When zinc-blende InP is calculated with r²SCAN, the a-axis lattice constant is 5.947 Å. As measured, it has a = 5.87 Å (cubic, single crystal). When wz-GaN with Hf and compensating vacancies on 6.25% and 2.08% of the cation lattice sites, respectively (σ = 0, single SQS configuration, Ga44Hf3N48) is calculated with PBEsol (remark: not checked against measurements), the unit-cell parameter a is 3.210 Å and the c is 5.199 Å. When h-BN-like Ga0.75Sc0.25N with 12.5% La substitution on the cation sublattice, layers constrained to be planar (σ = 0, single SQS configuration, Ga30Sc12La6N48) is calculated with LDA (remark: not checked against measurements), the unit-cell parameter a is 3.503 Å and the c is 4.655 Å. We ran LDA on Ge-alloyed anatase TiO2 with 2 Ge on the Ti sublattice per 8 formula units (single SQS, zero stress, space group C2/m, ideal anatase axes with a ≤ b) (remark: not checked against measurements) and found that its cell parameter a is 3.708 Å, its unit cell parameter b is 3.725 Å, its lattice constant c is 9.461 Å, its volume per f.u. is 32.67 Å^3 and its maximum lattice angle deviation from 90° is 0.2 °. When a rutile cell of 12 TiO2 formula units with 1 Ti replaced with Be and 1 O atom removed (lowest-energy configuration found, relaxed to zero stress, space group P1, parent rutile axes with a ≤ b) is calculated with LDA (remark: not checked against measurements), the cell parameter a is 4.561 Å, the unit cell parameter b is 4.565 Å, the lattice constant c is 2.903 Å, the volume per f.u. is 30.23 Å^3 and the maximum lattice angle deviation from 90° is 0.8 °. We ran r2SCAN+rVV10 on rock salt AlN with In on 8.33% of the cation sites (stress-free, one quasi-random Al44In4N48 cell) (remark: not checked against measurements) and found that its unit-cell parameter a is 4.100 Å. When wurtzite Al0.83Sc0.17N with La on 8.33% of the cation sites (stress-free, one quasi-random Al36Sc8La4N48 cell) is calculated with HSE06 (remark: not checked against measurements), the unit-cell parameter a is 3.259 Å and the c is 5.085 Å. We ran r²SCAN on Ge2 Pt3 (Cmcm) (a < c < b) and found that its a-axis lattice constant is 3.488 Å, its unit-cell parameter b is 12.224 Å and its lattice constant c is 7.596 Å. We ran PBEsol on the 16-formula-unit anatase TiO2 cell containing 1 substitutional Ca_Ti and 2 interstitial H_i (minimum-energy configuration among those examined, symmetry C2, at zero applied stress, ideal anatase axes ordered a ≤ b) (remark: not checked against measurements) and found that its cell parameter a is 3.786 Å, its unit cell parameter b is 3.786 Å, its lattice constant c is 9.789 Å, its volume per f.u. is 35.08 Å^3 and its maximum lattice angle deviation from 90° is 0.3 °. We ran LDA on layered hexagonal (held flat) Al0.83Sc0.17N with Y on 2.08% of the cation sites (stress-free, one quasi-random Al39Sc8YN48 cell) (remark: not checked against measurements) and found that its unit-cell parameter a is 3.359 Å and its c is 4.187 Å. We ran r2SCAN+rVV10 on zinc blende GaN with Mg on 12.5% of the cation sites and compensating vacancies on 4.17% of the N sites (stress-free, one quasi-random Ga42Mg6N46 cell) (remark: not checked against measurements) and found that its unit-cell parameter a is 4.533 Å. We ran r²SCAN on AlB2-type TiB2 (P6/mmm) and found that its a-axis lattice constant is 3.025 Å and its lattice constant c is 3.222 Å. In the lab, it shows a = 3.028, c = 3.228 Å. We ran LDA on the polar Pca2₁ phase of Hf0.25Zr0.75O2 with 3.12 cat.% Ce (σ = 0, single SQS configuration, Zr24Hf7CeO64) and found that its unit-cell parameter a is 5.215 Å, its b-axis lattice parameter is 5.021 Å and its c is 5.037 Å. When polar orthorhombic Hf0.5Zr0.5O2 (space group Pca2_1) with 3.12% of the cations replaced by Gd and 1.56% of the anions replaced by F (σ = 0, single SQS configuration, Zr16Hf15GdO63F) is calculated with HSE06 (remark: not checked against measurements), the unit-cell parameter a is 5.268 Å, the b-axis lattice parameter is 5.059 Å and the c is 5.089 Å. We ran r²SCAN on D022-TiGa3 (I4/mmm) and found that its a-axis lattice constant is 3.762 Å and its lattice constant c is 8.731 Å. Experiment gives TiGa3 (I4/mmm) a = 3.79 Å (TiAl3 type (DO22)). When B3 Nb2 (Cmcm) (lattice parameters ordered b > a > c) is calculated with r²SCAN, the a-axis lattice constant is 3.308 Å, the unit-cell parameter b is 19.491 Å and the lattice constant c is 3.128 Å. When wurtzite AlN with 12.5% Sc on the cation sublattice (σ = 0, single SQS configuration, Al42Sc6N48) is calculated with PBEsol, the unit-cell parameter a is 3.168 Å and the c is 4.999 Å. When RhB (P63/mmc) is calculated with RPBE, the a-axis lattice constant is 3.3929 Å and the lattice constant c is 4.1726 Å. Experimentally, it has a = 3.309, c = 4.224 Å (hexagonal). We ran PBEsol on 3C-SiC (F-43m) and found that its a-axis lattice constant is 4.358 Å. Measurements on it find a = 4.36 Å (3C, 300 K). When polar orthorhombic (Pca21) Hf0.5Zr0.5O2 with Mg on 3.12% of the cation sites and compensating vacancies on 1.56% of the O sites ((001) film at +3% biaxial strain, one quasi-random Zr16Hf15MgO63 cell) is calculated with r2SCAN+rVV10 (remark: not checked against measurements), the unit-cell parameter a is 5.399 Å, the b-axis lattice parameter is 5.189 Å and the c is 4.996 Å. When defective SrTiO3 (perovskite, 8 f.u. cell, 1 Ti vacancy + 2 O vacancies) (lowest-energy config. found, stress = 0, SG P1, pseudocubic a ≤ b ≤ c) is calculated with LDA (remark: not checked against measurements), the cell parameter a is 3.821 Å, the unit cell parameter b is 3.823 Å, the lattice constant c is 3.903 Å, the volume per f.u. is 57.01 Å^3, the mean octahedron–anion–octahedron bond angle is 167.0 ° and the maximum lattice angle deviation from 90° is 0.4 °. We ran RPBE on CaCu5-type YCu5 (P6/mmm) and found that its a-axis lattice constant is 5.1052 Å and its lattice constant c is 4.1388 Å. As measured, YCu5 (P6/mmm) has a = 5.005, c = 4.097 Å (diffraction). When Be-doped rock-salt MgO (1 Be replacing Mg in 16 formula units) (fully relaxed, R3m, pseudocubic setting, a ≤ b ≤ c) is calculated with LDA (remark: not checked against measurements), the cell parameter a is 4.146 Å, the unit cell parameter b is 4.146 Å, the lattice constant c is 4.146 Å, the volume per f.u. is 17.82 Å^3 and the maximum lattice angle deviation from 90° is 0.2 °. We ran r²SCAN on layered hexagonal (held flat) AlN with Ca on 4.17% of the cation sites and V on 2.08% of the cation sites (stress-free, one quasi-random Al45Ca2VN48 cell) (remark: not checked against measurements) and found that its unit-cell parameter a is 3.322 Å and its c is 4.182 Å. We ran PBEsol on rock salt Al0.75Sc0.25N with Lu on 12.5% of the cation sites (stress-free, one quasi-random Al30Sc12Lu6N48 cell) (remark: not checked against measurements) and found that its unit-cell parameter a is 4.272 Å. We ran r²SCAN on La3 Sn5 (Cmcm) (lattice parameters b < a < c) and found that its a-axis lattice constant is 10.470 Å, its unit-cell parameter b is 8.396 Å and its lattice constant c is 10.701 Å. Experimentally, La3 Sn5 (Cmcm) has a = 10.352, b = 8.29, c = 10.652 Å (structure refinement, on the paper's own axes). When layered h-AlN (constrained flat) doped with 4.17 cat.% Ca and with O on 4.17% of the anion sites (σ = 0, single SQS configuration, Al46Ca2N46O2) is calculated with r2SCAN+rVV10 (remark: not checked against measurements), the unit-cell parameter a is 3.309 Å and the c is 4.192 Å. When LuTe3 (Cmcm) (axes a < c < b) is calculated with r²SCAN (remark: without dispersion, so weakly bound layers or chains may lie too far apart), the a-axis lattice constant is 4.301 Å, the unit-cell parameter b is 25.974 Å and the lattice constant c is 4.302 Å. When a perovskite (CaTiO3)_8 cell with 1 H inserted interstitially and Al occupying 1 of the Ti positions (lowest-energy config. found, stress = 0, SG P1, pseudocubic a ≤ b ≤ c) is calculated with PBEsol (remark: not checked against measurements), the cell parameter a is 3.794 Å, the unit cell parameter b is 3.803 Å, the lattice constant c is 3.809 Å, the volume per f.u. is 54.96 Å^3, the mean octahedron–anion–octahedron bond angle is 153.7 ° and the maximum lattice angle deviation from 90° is 1.3 °. We ran r2SCAN+rVV10 on calcium-doped HfO2 in the polar Pca2_1 phase, Ca on 3.12% of cation sites with compensating V_O on 1.56% of O sites ((001) film, -1% epitaxial strain, one Hf31CaO63 SQS supercell) (remark: not checked against measurements) and found that its unit-cell parameter a is 5.183 Å, its b-axis lattice parameter is 4.971 Å and its c is 5.096 Å. We ran LDA on perovskite-type CaTiO3 with 2 Al on the Ti sublattice and 1 vacancy on the O sublattice per 8 formula units (lowest-energy config. found, stress = 0, SG P1, pseudocubic a ≤ b ≤ c) (remark: not checked against measurements) and found that its cell parameter a is 3.727 Å, its unit cell parameter b is 3.741 Å, its lattice constant c is 3.769 Å, its volume per f.u. is 52.55 Å^3, its mean octahedron–anion–octahedron bond angle is 154.5 ° and its maximum lattice angle deviation from 90° is 0.8 °. We ran LDA on the 16-formula-unit anatase TiO2 cell containing 1 substitutional Sc_Ti and 1 interstitial H_i (most stable configuration found, fully relaxed, Pm symmetry, ideal anatase axes, a ≤ b) (remark: not checked against measurements) and found that its cell parameter a is 3.750 Å, its unit cell parameter b is 3.757 Å, its lattice constant c is 9.528 Å, its volume per f.u. is 33.56 Å^3 and its maximum lattice angle deviation from 90° is 0.2 °.